Within r2SCAN meta-GGA, tetragonal CdF10Hg4Pb2 (space group I4/mmm) is found to have a theoretical energy gap of 2.4 eV.

terlinguaite (ClHg2O) was studied in DFT (PBE), where its theoretical energy gap equals 1.6 eV.

Experiment gives RhSi (Pm-3m) a density of 8.4 g/cm³ (B2, X-ray density). Within r2SCAN meta-GGA, CsCl-type rhodium silicide is found to have a crystallographic density Dx of 8.46 g/cm³, a formation energy with respect to competing phases of 339 meV/atom, an energy of cohesion of 5.56 eV per atom and a density of states at the Fermi energy of 0.91 per eV per atom.

Within r2SCAN meta-GGA, hexagonal B6EuNbZr (space group P6mm) is found to have a largest atom-resolved magnetic moment of 6.53 Bohr magnetons, a magnetization of 0.00 T, an absolute value of the spin polarization at EF of 0.0 % and an E(lowest non-FM order) − E(FM) of -5 meV per magnetic atom.

orthorhombic BePtZr (space group Pnma) was studied in r2SCAN meta-GGA, where its shear modulus equals 72 GPa and its elastic modulus equals 189 GPa.

LuF2 (space group Fm-3m) was studied in r2SCAN meta-GGA, where its heat of formation equals -3.4 eV per atom.

In the lab, As2S3 (phase not stated) shows a band gap of 2.5 eV (single crystal, indirect, optical absorption). monoclinic arsenic trisulfide (space group Cc) was studied in vdW-DF-cx, where its theoretical energy gap equals 0.7 eV.

monoclinic FeLaSn (space group C2/m) (NM calculation) was studied in r2SCAN meta-GGA, where its crystallographic density Dx equals 7.31 g/cm³, its energy of cohesion equals 4.13 eV per atom and its density of states at the Fermi energy equals 0.557 per eV per atom.

monoclinic I4SiSr4 (space group C2/m) was studied in r2SCAN meta-GGA, where its heat of formation equals -1.5 eV per atom.

orthorhombic Al2CrS4 (space group I222) was studied in r2SCAN meta-GGA, where its magnetic moment per atom equals 0.6 Bohr magnetons per atom.

tetragonal BiBrCaO2 (space group I4mm) was studied in an optimally tuned hybrid with spin-orbit coupling, where its theoretical energy gap equals 4.0 eV.

orthorhombic O7STe2 (space group Pmn2_1) was studied in r2SCAN meta-GGA, where its r2SCAN-calculated ε_inf equals 3.80.

hexagonal NiSmZn (space group P-62m) was studied in DFT (PBE) (remark: 4f moments left out), where its magnetic moment per atom equals 0.0 Bohr magnetons per atom.

Within DFT (PBE), CeTa2O6 (space group C2/m) is found to have a heat of formation of -2.9 eV per atom.

cubic AuBa2FeO6 (space group Fm-3m) (transition: Néel) was studied in r2SCAN linear response, Monte Carlo, where its linear-response Néel temperature TN equals 318 K.

orthorhombic BrNaO4 (space group Cmcm) was studied in DFT (PBE), where its magnetic moment per atom equals 0.0 Bohr magnetons per atom.

Within r2SCAN meta-GGA, monoclinic BiHgS4Sc (space group C2/m) is found to have a heat of formation of -1.0 eV per atom.

Within r2SCAN+rVV10, orthorhombic Ag2GeHgSe4 (space group Pmn2_1) is found to have a magnetic moment per atom of 0.0 Bohr magnetons per atom.

monoclinic BeK4P2 (space group C2/m) was studied in r2SCAN+rVV10, where its magnetic moment per atom equals 0.0 Bohr magnetons per atom.

Within HSE06 with spin-orbit coupling, cubic Ba2O6PbTi (space group Fm-3m) is found to have a difference between the direct and fundamental band gaps (HSE06+SOC) of 0.06 eV and a spin–orbit lowering of the HSE06 gap Eg of -0.02 eV.

Experiment gives LaLiO4Ti (P4/nmm) a volume of 12.28 Å³/atom (diffraction). Within DFT (PBE), Ruddlesden–Popper LaLiO4Ti is found to have a volume of 13 A^3/atom.

tetragonal H2O5P2Zn (space group I4_1) was studied in DFT (PBE), where its heat of formation equals -1.5 eV per atom.

Within r2SCAN meta-GGA, trigonal CrCsNaO4 (space group P3) is found to have an incompressibility of 31 GPa.

Within HSE06 hybrid DFT, TlAgLu2Se4 (space group R-3m) is found to have a theoretical energy gap of 2.1 eV.